First-principles data

MACE-MPA-0 (machine-learned potential) run on tetragonal Hf₅Hg (#123) finished: bulk modulus = 106 GPa
r²SCAN run on tetragonal GdCuMnGe₂ (#119), -3.6% biaxial strain in the (100) plane, other dimensions held finished: magnetic moment = 2.16 μB/atom
r²SCAN run on tetragonal Fe₅NiGa₂ (#139) (remark: doubtful: the cell and its end members may not have kept one structure) finished: energy of mixing from Fe3Ga and Ni3Ga in the Pm-3m structure = 14.61 meV/atom
HSE run on monoclinic KRb₃Li₂Bi₂ (#6) finished: volume = 40.6 Å³/atom
GGA-PBEsol run on Mg2GeO4 (I-42d) finished: elastic constant C44 = 58.92 GPa, highest zone-centre vibration of the computed cell = 754.9 cm⁻¹, Poisson's ratio (Hill average) = 0.283
GGA-PBEsol run on tetragonal WTi₃C₄ (#139) finished: volume = 9.9 Å³/atom
PET-OMAD-S (machine-learned potential) run on cubic Mg₂Si (#225), +1.2% uniaxial strain along [001] finished: energy relative to the unstrained cell = 0.914 meV/atom, uniaxial stress, positive in tension = 1.168 GPa
LDA run on monoclinic Y₂In₂Se₅S (#8), -3% uniaxial strain along [001] finished: energy relative to the unstrained cell = 4.376 meV/atom, uniaxial stress, positive in tension = -1.695 GPa
MS-PBEl run on Co2N (Pnnm) finished: volume = 8.9 Å³/atom [expt.: volume = 9.52 Å³/atom (diffraction)]
PET-OMAD-S (machine-learned potential) run on orthorhombic PbLaAgSeTe₂ (#63) finished: formation energy = -0.82 eV/atom
PET-MAD-S 1.6 (machine-learned potential) run on orthorhombic ZnGeN2 (Pna21) finished: formation energy = -0.38 eV/atom
HSE run on monoclinic ZnHg₂S₃ (#9) finished: formation energy = -0.48 eV/atom
GGA-PBEsol run on rhombohedral Pt₃Sn₂Pb (#155) finished: density of states within about 0.4 eV of the Fermi level = 0.402 states/eV per atom
MS1 run on cubic Sc₃GaN (#221) finished: volume = 17.0 Å³/atom
HISS run on monoclinic Zn₂VO₄ (#12) (remark: doubtful) finished: calculated band gap = 4.06 eV
GGA-PBEsol run on monoclinic CuAgBi₂O₄ (#12) (remark: doubtful) finished: hole mass (harmonic mean over directions) = 1.912 m_e
AM05 run on In3GaAs2Bi2 (Pmm2) finished: calculated band gap = 0.00 eV
GGA-PBEsol run on CaCdZn2S4 (Amm2), +1.5% uniaxial strain along [100] finished: volume = 23.1 Å³/atom
PBEsol+D3(BJ) run on cubic ZnTe (#216), -1.2% uniaxial strain along [001] finished: volume = 26.9 Å³/atom [expt.: unstrained ZnTe (F-43m): volume = 28.22 Å³/atom (diffraction)]
vdW-DF3-opt1 run on hexagonal InCl (#194) finished: calculated smallest direct gap = 2.347 eV
r²SCAN+D3(BJ) run on monoclinic Cs₂MoO₂S₂ (#15), -1.2% biaxial strain in the (001) plane finished: volume = 27.5 Å³/atom
GGA-PBEsol run on tetragonal NaGaTe₂ (#140) finished: lowest optical phonon at the zone centre (negative if imaginary) = 60.68 cm⁻¹
GGA-PBEsol run on VPt5 (Cmmm) finished: lowest optical phonon at the zone centre (negative if imaginary) = 97.49 cm⁻¹
GGA-PBEsol run on orthorhombic InAl₄Sb₅ (#44), +3% biaxial strain in the (001) plane, other dimensions held (remark: doubtful) finished: static dielectric constant = 15.7
r²SCAN+D3(BJ) run on trigonal Re₄S₃Se₅ (#156), on the lattice of W4S3Se5 finished: density of states within about 0.4 eV of the Fermi level = 0.651 states/eV per atom, spin polarisation near the Fermi level = 49.64 %, largest spin moment on one atom = 0.723 μB
r²SCAN run on monoclinic Cd₂ZnSe₃ (#9) (remark: without LO-TO splitting) finished: highest zone-center phonon = 207 cm-1
HSE run on tetragonal VPd₇ (#139) finished: bulk modulus = 187 GPa
r²SCAN+rVV10 run on monoclinic HfSnSSe₃ (#8) finished: hole mass (harmonic mean over directions) = 0.567 m_e
GFN1-xTB (tight binding) run on GeSiC (P3m1), at 12 GPa finished: density of states within about 0.2 eV of the Fermi level = 0.235 states/eV per atom
CHGNet 0.3.0 (machine-learned potential) run on Hf2N2S (P-3m1), at 8 GPa finished: volume = 13.6 Å³/atom
r²SCAN+rVV10 run on hexagonal VTe₂ (#187), on the lattice of MoTe2 finished: magnetic moment = 0.33 μB/atom
r²SCAN run on tetragonal HfZr₂SiO₈ (#111) (remark: without LO-TO splitting) finished: highest zone-center phonon = 825 cm-1